DFT results

* ZnCrP$_2$O$_7$ [P1, no. 1]: DFT (PBEsol) (remark: doubtful) maximum spin magnetic moment on a single atom 3.181 μ_B
* ThSeF$_2$ [Pmmn, no. 59]: DFT (PBEsol) (remark: doubtful: two programs disagree under PBEsol) CBM effective mass 2.45 m_0
* scheelite-type BaWO4 [I41/a], +3.6% shear strain between [110] and [001]: DFT (PBEsol) (remark: without LO-TO splitting) highest phonon wavenumber at q = 0 (without LO–TO splitting) 920 cm^-1; vs measured: unstrained BaWO4 (scheelite, tetragonal, I41/a): highest zone-centre phonon 924 cm⁻¹ (powder, Raman)
* MgHfPt2 [Fm-3m]: PET-OMAD-S (machine-learned potential) arithmetic mean of the Voigt and Reuss shear moduli 37.24 GPa, VRH Young's modulus 103.7 GPa, elastic stiffness coefficient c$_{11}$ 183.8 GPa, elastic stiffness coefficient c$_{12}$ 148.2 GPa, elastic stiffness coefficient c$_{44}$ 60.70 GPa, Poisson's ratio (Hill) 0.392
* Ga3NAs2 [P3m1]: revTPSS calculated bandgap 0.0 eV
* In$_6$GaAlAs$_8$ [R3m, no. 160]: r2SCAN meta-GGA D$_{calc}$ 5.315 g/cm^3, nearest-neighbor distance averaged over all atoms 2.569 Å, a-axis lattice constant 4.242 Å, c-axis length 83.29 Å, ⟨d⟩ from the As site to its 4 NNs 2.600 Å
* MgHfNi2 [Cmmm]: r2SCAN meta-GGA mean atomic volume 15 A^3/atom
* Lu2B [Fm-3m]: r2SCAN meta-GGA E$_f$ -0.1 eV atom⁻¹
* KRhS$_2$ [R$\bar{3}$m, no. 166]: DFT (PBEsol) mean atomic volume 19 A^3/atom
* SnPb5O8 [P-1]: HSE06 hybrid DFT calculated bandgap 3.5 eV
* SrAl$_2$O$_4$ [C2, no. 5], +0.75% (010) biaxial strain: r²SCAN+D4 ⟨ε$_∞$⟩ 2.747, long-wavelength refractive index n$_∞$ averaged over polarisation directions 1.657; vs measured: unstrained SrAl2O4 (P21): refractive index 1.649 (at 589 nm, least principal value)
* InGaSSe$_2$ [Cc, no. 9]: DFT (PBEsol) bulk modulus K 28 GPa
* La$_2$Zn$_2$GeSn [P$\bar{6}$m2, no. 187]: WC mean atomic volume 24 A^3/atom
* AlVPd2 [No. 123]: PET-OMAD-S (machine-learned potential) bulk modulus K 185 GPa
* In2Al5N4As3 [Cm], on the lattice of In2Ga5N4As3: r2SCAN meta-GGA (remark: without LO-TO splitting) highest phonon wavenumber at q = 0 (without LO–TO splitting) 678 cm^-1
* K2SnHfSe4 [P2/m], +1.12% shear strain between [100] and [010]: PET-MAD-S 1.6 (machine-learned potential) (remark: without LO-TO splitting) highest phonon wavenumber at q = 0 (without LO–TO splitting) 190 cm^-1
* MgLu$_2$GeO$_6$ [R3, no. 146]: TASK CBM effective mass 0.57 m_0
* AuCu$_4$InSn$_2$ [Pmm2, no. 25]: r2SCAN meta-GGA D$_{calc}$ 9.235 g/cm^3, nearest-neighbor distance averaged over all atoms 2.576 Å, a-axis lattice constant 4.167 Å, cell length b 4.993 Å, c-axis length 6.944 Å, average distance from Sn to its 6 nearest neighbors 2.673 Å
* CaAuZn$_2$Ge [I4mm, no. 107]: PET-OMat-S (machine-learned potential) elastic stiffness coefficient c$_{44}$ 26.11 GPa, Poisson's ratio (Hill) 0.349, polycrystalline P-wave velocity 3.624 km/s, polycrystalline transverse sound velocity 1.746 km/s, Debye temperature (elastic) 215.6 K
* La$_2$BiO$_2$ [I4/mmm, no. 139]: PET-OMAD-S (machine-learned potential) (remark: without LO-TO splitting) highest phonon wavenumber at q = 0 (without LO–TO splitting) 451 cm^-1
* TiPdPtGa [F-43m], on the lattice of TiPdNiGa: HSE12s density of states within about 0.2 eV of the Fermi energy 0.536 states/eV per atom, average band velocity magnitude at E$_F$ 4.408 10⁵ m/s
* TaCoRh [C2/m, no. 12], -1% (001) biaxial strain: r2SCAN meta-GGA density of states within about 0.2 eV of the Fermi energy 0.685 states/eV per atom, strain energy E$_s$ 3.918 meV/atom, direction-averaged in-plane stress σ$_{ip}$ (positive for tension) -4.696 GPa
* TbSH [P4/nmm, no. 129]: HSE06 hybrid DFT density of states within about 0.2 eV of the Fermi energy 1.076 states/eV per atom, spin polarisation in the vicinity of the Fermi level -99.54 %, maximum spin magnetic moment on a single atom 5.955 μ_B
* HfSn$_2$SSe$_5$ [P3m1, no. 156]: mBEEF (remark: doubtful: it includes the strain energy of another functional's geometry) E$_f$ -0.7 eV atom⁻¹